{"compound": "La2Mo3O12 (lanthanum(III) molybdate)", "space_group": "C2/c, monoclinic", "method": "r2SCAN+U", "volume per atom [A^3/atom]": 15, "experiment": "volume = 15.21 Å³/atom (diffraction)"}
{"compound": "SrBePF", "space_group": "P4/nmm", "system": "(102) surface", "method": "the study of adsorption in HSE06 (starting from r2SCAN's structures)", "HSE06 ΔE_ads(H) [eV]": 1.18}
{"compound": "Cu2In2Te3S", "space_group": "C2, monoclinic", "system": "(11-1) slab", "method": "r2SCAN+rVV10", "γ_surf [J m⁻²]": 0.5}
{"compound": "Cu5Sn7", "space_group": "I4mm", "system": "(110) surface", "method": "r2SCAN meta-GGA", "γ_surf [J m⁻²]": 0.4}